Nd5Co2O12 (No. 12) by r2SCAN -> E_form -2.77 eV per atom
InMo4O6 (No. 127) by r2SCAN+U -> E_form -1.47 eV per atom
CrHf2O6 (No. 2) by r2SCAN+U -> volume per atom 10.6 A^3/atom
Mg2HgZnS4 (No. 31) by r2SCAN -> E_form -1.12 eV per atom
D022 NbGa3 by r2SCAN -> λep⟨(ħω)²⟩ with the r²SCAN functional 58 meV², logarithmic moment ω_log of the Eliashberg spectral function at the r2SCAN level 19.2 meV, clean-limit depairing current density 0.00 MA/cm²
ZnMn2Te4 (311) surface (No. 227) by r2SCAN -> specific surface energy 0.38 J m-2
wurtzite lithium bromide by r2SCAN -> E_form -1.74 eV per atom [observed: LiBr (cubic, Fm-3m): formation enthalpy = -350 kJ/mol]
ZnBe3Se4 (No. 215) by G0W0 with spin-orbit coupling -> calculated Eg 4.08 eV
TlTeI3 (No. 14) by HSEsol -> E_form -0.30 eV per atom
Ba2Pd (No. 62) by r2SCAN -> volume per atom 38.0 A^3/atom
Sc5Bi4Se (No. 139) by r2SCAN -> volume per atom 25.9 A^3/atom
Sc4Al4O11 (No. 1) by QSGW with the vertex -> Eg (QSGW with vertex corrections) 3.59 eV, Eg^dir (QSGW + vertex) 3.71 eV
GaAlTe2 (No. 187) by r2SCAN+rVV10 -> εs 9.4
Y2Ir2O7 (Fd-3m), double counting: following, kelvin: 600 by r2SCAN+DMFT at 600 K -> magnetic-ion character at the poorer band edge in DMFT, set to 0 if gapless or if a wide band determines the gap 0.00 %
ZnSe (P6222) by HSE06+D3 -> volume per atom 19.9 A^3/atom [observed: ZnSe (F-43m): volume = 22.76 Å³/atom (diffraction)]
Mg2HgTe3 (No. 44), temperature: 300, mass of: Hg, mass: 112.4 by Boltzmann equation in r2SCAN+rVV10, with Hg's mass set to 112.4 -> relative coherence contribution to the lattice thermal conductivity at 300 K (BTE, r2SCAN, one element's mass changed) 3.28 %, four-phonon scattering fraction for heat-carrying modes at 300 K from the Boltzmann transport equation with r2SCAN and an altered atomic mass for one element 27.5 %, phonon MFP at 50% κL accumulation at 300 K from the r2SCAN BTE with the atomic mass of one element modified 73.2 nm, lattice thermal conductivity along the a axis at 300 K from the Boltzmann transport equation in r2SCAN with the atomic mass of one element changed 2.68 W m⁻¹ K⁻¹, κl,b (300 K, BTE, r2SCAN, mass substitution on one element) 1.94 W m⁻¹ K⁻¹, c-axis lattice thermal conductivity at 300 K from the Boltzmann transport equation in r2SCAN with the atomic mass of one element altered 1.99 W m⁻¹ K⁻¹
CuZn2GaS4 (I-42m) by r2SCAN+rVV10 -> volume per atom 18.9 A^3/atom [observed: volume = 19.03 Å³/atom (299 K, diffraction)]
ThMn4Al8 (No. 139) by r2SCAN -> shear elastic modulus 75 GPa, E-modulus 178 GPa
SnP2Se6 (No. 146) by optB86b-vdW -> ρ 4.69 g/cm^3, formation energy ΔEcp relative to the most competing phases 4 meV atom⁻¹
Ti3GaO (No. 63) by r2SCAN+rVV10 -> volume per atom 13.3 A^3/atom
Fe6Ga2B (No. 189) by r2SCAN -> ρ 7.74 g/cm^3, formation energy ΔEcp relative to the most competing phases 20 meV atom⁻¹, E_coh per atom 4.57 eV per atom, DOS at the Fermi level 0.63 per eV per atom
ThGeS (No. 139) by r2SCAN+rVV10 -> middle principal plasma frequency normalised by the highest 1, planar-surface αs 52 %, daylight transmittance at a film thickness of 10 nm 40 %, −ε1/ε2 at 633 nm 0.00, reflectivity at 633 nm 40 %, variation of reflectance R with polarisation at 633 nm 3 points
Fe5Ni7 (No. 123) by r2SCAN -> shear elastic modulus 95 GPa, E-modulus 245 GPa
lead aluminate (No. 40) by r2SCAN -> shear elastic modulus 41 GPa, E-modulus 105 GPa